Al2PAs (space group Cm); PBE0@PBE; theoretical E_gap: 2.82 eV
lanthanum hydride (La2H5) (space group I4_1/amd, no. 141), neutral hydrogen vacancy defect (12-fold site), 28-atom supercell, La-rich conditions; MACE-MPA-0 (machine-learned potential); ΔEf: -0.36 eV
indium scandium aluminum oxide (InScAl2O6) (space group P2_1/c, no. 14), (010) surface plane, 7.7-Å-thick slab; SevenNet-0 (machine-learned potential); surface energy γ: 0.98 J/m²
HfW2TiO8 (space group Cmmm), (010) surface, 3.4 Å film; PBEsol; average nearest-neighbor distance ⟨dNN⟩: 1.941 Å; z_max − z_min of the slab's atomic positions: 2.506 Å; shortest interatomic distance: 1.925 Å
FeSb2 (space group Pnnm), (001) surface, 7.8 Å film; r²SCAN (remark: doubtful: it includes the strain energy of another functional's geometry); surface energy γ: 1.25 J/m²
Zn2As3I (space group C2/c, no. 15), (001) surface plane, 15.4-Å-thick slab; LDA (remark: doubtful: it includes the strain energy of another functional's geometry); surface energy γ: 0.90 J/m²
WC-type tantalum nitride, (11-20) surface plane, 10.2-Å-thick slab; revPBE; workfunction: 4.32 eV [measured: TaN (phase not stated): work function 4.3 eV (film, approximate, gate metal)]
SrAl4 intermetallic (space group I4/mmm, no. 139), (100) surface plane, 4.4-Å-thick slab; PBE (remark: doubtful: it includes the strain energy of another functional's geometry); surface energy γ: 0.92 J/m²
FeB-type titanium monosilicide, (010) surface plane, 3.6-Å-thick slab; LDA; D(E) averaged from about 0.2 eV below to about 0.2 eV above EF: 0.894 states/eV per atom
ScInN2 (space group R-3m); PBE (remark: without LO-TO splitting); highest-frequency Γ mode without LO–TO splitting: 565 cm-1
ScPb2NbO6 (space group Pmm2); PBE; V/N: 14.5 A^3/atom
strontium hafnium titanium oxide (Sr2HfTiO6) (space group Fm-3m, no. 225); PET-MAD-S 1.6 (machine-learned potential) (remark: doubtful: the cell and its end members may not have kept one structure); enthalpy of mixing ΔH_mix from the Pm-3m end members SrTiO3 and SrHfO3: 3.548 meV per atom
molybdenum cobalt silicide (MoCoSi) (space group F-43m, no. 216), (110) surface plane, 3.9-Å-thick slab; PET-OMat-S (machine-learned potential); surface energy γ: 1.97 J/m²
HfTi3C2N2 (space group Pmm2, no. 25), neutral nitrogen vacancy defect (site 1 of 2), 32 atoms per supercell, pure elements as reference; PET-OMAD-S (machine-learned potential); ΔEf: 3.57 eV
NaLiTaNbO6 (space group R3, no. 146); PBE; me*: 1.19 mₑ
indium gallium aluminum nitride (InGaAl2N4) (space group I-4, no. 82), (100) surface plane, 6.9-Å-thick slab; PBE; average nearest-neighbor distance ⟨dNN⟩: 1.875 Å; z_max − z_min of the slab's atomic positions: 6.072 Å; shortest interatomic distance: 1.489 Å
Ga2AlAsSb2 (space group Imm2), (010) surface, 4.2 Å film; WC; conduction band minimum below the vacuum level: 3.68 eV
high-temperature clinoenstatite (magnesium metasilicate), (001) surface plane, 4.9-Å-thick slab; PBEsol; ionisation energy: 5.79 eV
cadmium magnesium zinc oxide (CdMgZn2O4) (space group Amm2, no. 38); RPBE+D3 (remark: doubtful: it includes the strain energy of another functional's geometry); enthalpy of formation: -1.51 eV per atom
CsKRb2Zr2F12 (space group P3m1, no. 156); PBEsol (remark: doubtful); mh* (harmonic average over directions): 7.189 mₑ
cadmium tin antimonide (CdSnSb2) (space group P3m1, no. 156), (11-20) surface plane, 4.6-Å-thick slab; PBEsol; average nearest-neighbor distance ⟨dNN⟩: 2.739 Å; z_max − z_min of the slab's atomic positions: 3.323 Å; shortest interatomic distance: 2.730 Å
CsCl-type LiPb; PET-OMat-S (machine-learned potential); V/N: 22.7 A^3/atom [measured: volume 21.84 Å³/atom (diffraction)]
SnSiO4 (space group P2_1, no. 4); PBEsol; mh* (harmonic average over directions): 4.577 mₑ; modulus of rigidity (Hill average): 25.06 GPa; VRH Young's modulus: 56.54 GPa; Poisson's ratio νH in the Hill approximation: 0.128; longitudinal sound speed in the polycrystalline material: 3.847 km s⁻¹; aggregate shear-wave velocity VS: 2.513 km s⁻¹
PtIn2 intermetallic (space group Fm-3m, no. 225), neutral indium vacancy defect, 24-atom supercell, In-rich conditions; MACE-MPA-0 (machine-learned potential); ΔEf: 1.81 eV
platinum nickel silicide (PtNiSi2) (space group Pmn2_1, no. 31), (010) surface plane, 10.8-Å-thick slab; WC; surface energy γ: 2.11 J/m²
sodium lithium sulfide (Na3LiS4) (space group P-6m2, no. 187); PBEsol (remark: doubtful); average high-frequency dielectric constant: 4.450; mean long-wavelength refractive index: 2.109
zirconium nitride (space group Cmcm, no. 63), neutral nitrogen vacancy defect, +2.25% biaxial (10-10) strain, 32-atom supercell, Zr-rich conditions; LAK (remark: doubtful: it includes the strain energy of another functional's geometry); ΔEf: -0.05 eV
MgZn4S2O3 (space group Cm, no. 8); LDA (remark: doubtful: it includes the strain energy of another functional's geometry); enthalpy of mixing ΔH_mix from the Imm2 end members MgZn4O5 and MgZn4S5: 45.58 meV per atom
Cs6Y2ScAs3Se3 (space group P-62m, no. 189); PBEsol; V/N: 41.3 A^3/atom
zinc oxide; PBE; unit-cell edge length a: 3.280 Å; lattice parameter c: 5.294 Å [measured: a = 3.25, c = 5.21 Å (wurtzite, 300 K)]
CaCN2 (space group R-3m), (11-20) surface, 7.4 Å film; HSE06@PBE; theoretical E_gap: 4.06 eV
Ti3CuAl2 intermetallic (space group P2/m, no. 10), (001) surface plane, 20.4-Å-thick slab; PBE; average nearest-neighbor distance ⟨dNN⟩: 2.688 Å; z_max − z_min of the slab's atomic positions: 18.23 Å; shortest interatomic distance: 2.618 Å